Task: estimate the DFT (LDA) result for YTlBr4 (Cmmm, no. 65) (uniaxial [001] strain of +0.75%).
Answer: energy relative to the unstrained cell 0.141 meV/atom and uniaxial stress, positive in tension 0.203 GPa

Task: estimate the MACE-MPA-0 (machine-learned potential) result for Pb2BiTaO6 (Amm2) (+1% biaxial strain in the (001) plane).
Answer: energy relative to the unstrained cell 1.145 meV/atom and mean in-plane stress, positive in tension 1.023 GPa

Task: estimate the DFT-PBE result for Fe2In (Cmmm, no. 65) (remark: not the ground state).
Answer: density of states within about 0.4 eV of the Fermi level 0.760 states/eV per atom and largest spin moment on one atom 2.365 μB

Task: estimate the DFT-PBEsol result for Zr2InN (P63/mmc).
Answer: density of states within about 0.2 eV of the Fermi level 0.398 states/eV per atom

Task: estimate the GFN1-xTB (tight binding) result for Ge7Si (P3m1) (remark: doubtful: the gap is so narrow that the bands may be crossed or inverted).
Answer: calculated band gap 0.10 eV

Task: estimate the GW (G0W0 from PBE) result for h-boron nitride (uniaxial [11-20] strain of +2%).
Answer: calculated smallest direct gap 5.051 eV
Experimentally, BN (hexagonal (h-BN), P63/mmc) has a smallest direct gap of 6.45 eV (film, doped, 300 K, photocurrent excitation spectroscopy).

Task: estimate the DFT-PBE result for Ti2PtPdSi4 (Pm, no. 6) (-3.6% isotropic strain within the (100) plane).
Answer: volume 15.6 Å³ per atom

Task: estimate the PBE+U result for Cr2Fe3O8 (Cmce, no. 64).
Answer: volume 11.4 Å³ per atom

Task: estimate the rev-vdW-DF2 result for MoSO6 (Pmn21, no. 31).
Answer: lattice constant a 3.081 Å, lattice constant b 17.09 Å, density 3.391 g/cm³, mean distance to the nearest neighbour 1.638 Å, shortest distance from Mo to its first shell of neighbours 1.695 Å and longest distance from Mo to its first shell of neighbours 1.866 Å

Task: estimate the PET-OMAD-S (machine-learned potential) result for Cd2Zn6S7Se (P3m1, no. 156) (-1.6% isotropic strain within the (0001) plane).
Answer: volume 20.5 Å³ per atom

Q: What does PET-OMat-S (machine-learned potential) give for PbSi2Ge3 (P3m1, no. 156)?
A: The energy of formation is 0.19 eV per atom.

Task: estimate the TASK result for InAlS3 (Cm, no. 8) (remark: doubtful).
Answer: mean electron mass 0.43 electron masses